formula & symmetry & case & theory & remark & result & measured \\
\hline
Al2O3 & R-3 & - & r2SCAN & doubtful: it includes the strain energy of another functional's geometry & energy relative to the C2/m phase 58.29 meV/atom & - \\
Ag5CuSn2 intermetallic & Immm & +1.6% biaxial strain in the (010) plane & PBE & - & DOS within ~0.2 eV of EF 0.332 states/eV per atom; E(ε) − E(0) 2.290 meV/atom; mean biaxial stress (tension positive) 1.135 GPa & - \\
AgCrS2 (silver chromium disulfide) & R3m & +2% biaxial strain in the (0001) plane & HSEsol & - & net spin moment 0.75 μB per atom & - \\
AuIn2 intermetallic & R3m & -0.75% uniaxial strain along [0001] & PBE & - & DOS within ~0.2 eV of EF 0.440 states/eV per atom; average Fermi velocity 10.68 10⁵ m/s; E(ε) − E(0) 0.149 meV/atom; longitudinal stress in uniaxial tension (+) or compression (−) -0.259 GPa & - \\
rhombohedral barium titanium oxide & R3m & +2% uniaxial strain along [0001] & HSE06 & - & calculated energy gap 4.16 eV & unstrained BaTiO3 (tetragonal, P4mm): band gap = 3.2 eV (approximate) \\
cubic perovskite SRO & - & - & vdW-DF-C09 & - & net spin moment 0.27 μB per atom & SrRuO3 (orthorhombic distorted perovskite (GdFeO3 type), Pnma): saturation moment per atom = 0.28 μB (high-field magnetization) \\
In3GaSbBi3 & Pmm2 & - & vdW-DF-C09 & doubtful & DOS within ~0.2 eV of EF 0.312 states/eV per atom & - \\
lithium nickel titanium sulfide Li2NiTiS4 & P2/m & -2% uniaxial strain along [001] & PBEsol & - & first-shell Li bond distance (max.) 2.976 Å; average lateral strain 0.658 % & - \\
HfNiGeSi & Pm & - & PET-OMat-S (machine-learned potential) & without LO-TO splitting & top zone-centre optical mode 351 1/cm & - \\
Cd2PCl & P3m1 & on the lattice of Cd2AsCl & PBE & - & avg. NN distance rNN 2.602 Å; average P-site bond length (4 nearest neighbors) 2.576 Å & - \\
α-magnesium metal & - & - & PBEsol & - & unit-cell parameter a 3.186 Å; unit cell dimension c 5.092 Å; crystallographic density Dx 1.803 g/cm³; avg. NN distance rNN 3.141 Å; shortest Mg nearest-neighbour distance 3.141 Å; first-shell Mg bond distance (max.) 3.186 Å & a = 3.21, c = 5.21 Å (hcp, 298 K), density = 1.74 g/cm³ (HCP, 298 K) \\
ordered ZnSe0.4Te0.6 & Cm & - & HSE06@PBE & - & calculated energy gap 1.93 eV & - \\
CdSSe4 & Pmn2_1 & -0.8% uniaxial strain along [100] & PBE+D3(BJ) & - & direction-averaged hole mass mh (harmonic mean) 0.391 mₑ; E(ε) − E(0) 0.343 meV/atom; longitudinal stress in uniaxial tension (+) or compression (−) -0.390 GPa & - \\
ordered Mo0.25W0.75S2 & Imm2 & -1.6% biaxial strain in the (001) plane & MACE-MPA-0+D3(BJ) (machine-learned potential) & - & average volume per atom 17.5 Å³/atom & - \\
Zr5FeSn3 & P63/mcm & - & PBE & - & average volume per atom 21.3 Å³/atom & - \\
cubic zirconium oxide & Fm-3m & - & HSEsol & - & calculated energy gap 4.98 eV & band gap = 5.8 eV (cubic fluorite, indirect) \\
DyY intermetallic & P-6m2 & +0.8% uniaxial strain along [0001] & PET-OMat-S (machine-learned potential) & - & E(ε) − E(0) 0.286 meV/atom; longitudinal stress in uniaxial tension (+) or compression (−) 0.370 GPa & - \\
hcp cesium & - & - & WC & - & DOS within ~0.2 eV of EF 1.244 states/eV per atom; average Fermi velocity 5.324 10⁵ m/s & - \\
BiSeS & C2/m & - & PBE+D3(BJ) & - & average volume per atom 24.9 Å³/atom & - \\
ZrNi6Ge3Si3 & P-6m2 & - & PBEsol & - & average volume per atom 12.6 Å³/atom & - \\
AuO2 & Cmcm & on the lattice of CuO2 & PBE+D3(BJ) & - & avg. NN distance rNN 1.938 Å; average Au-site bond length (6 nearest neighbors) 2.070 Å & - \\
strontium zinc nitride Sr2ZnN2 & I4/mmm & - & LDA & doubtful: it includes the strain energy of another functional's geometry & formation energy per atom -0.83 eV/atom & - \\
niobium tungsten oxide NbWO4 & Cmmm & +0.8% uniaxial strain along [010] & PBEsol & - & average volume per atom 11.4 Å³/atom & - \\
Ba2TiSnO6 & Amm2 & +2% uniaxial strain along [001] & r2SCAN & doubtful & direction-averaged hole mass mh (harmonic mean) 1.190 mₑ & - \\
yttrium indium gallium oxide YIn2GaO6 & R3 & +2% uniaxial strain along [1-100] & PBE & - & electron band mass 0.25 mₑ & - \\
Mg2SiSe6S & - & nanosheet, +1.5% biaxial strain in its plane & r2SCAN & doubtful: the cells may differ in a second way, such as a distortion that only some of them made, so their differences needn't come from the stated change & ionization energy 6.34 eV & - \\
Ge3SiO8 & Cmmm & +2% biaxial strain in the (001) plane & PBEsol & without LO-TO splitting & top zone-centre optical mode 809 1/cm & - \\
Te3SeO12 & P4/m & at 5 GPa & PBEsol & - & unit-cell parameter a 5.090 Å; unit cell dimension c 7.431 Å; crystallographic density Dx 5.639 g/cm³; avg. NN distance rNN 1.844 Å; shortest Te nearest-neighbour distance 1.857 Å; first-shell Te bond distance (max.) 1.943 Å & - \\
δ-GaSe & P63mc & +1.2% biaxial strain in the (0001) plane & CHGNet 0.3.0+D3(BJ) (machine-learned potential) & - & average volume per atom 24.1 Å³/atom & unstrained GaSe (P63mc): volume = 24.41 Å³/atom (diffraction) \\
AlTaO4 (aluminium tantalate) & Cmmm & at 9 GPa & r2SCAN & - & lowest optical-branch frequency at the BZ center (negative for an imaginary mode) 122.4 1/cm & - \\
Pb3SeO6 & Cmcm & - & r²SCAN+rVV10 & - & average volume per atom 18.7 Å³/atom & - \\
ordered W0.5Mo0.5Te2 & P-6m2 & - & LDA & - & calculated Eg^dir 1.016 eV & - \\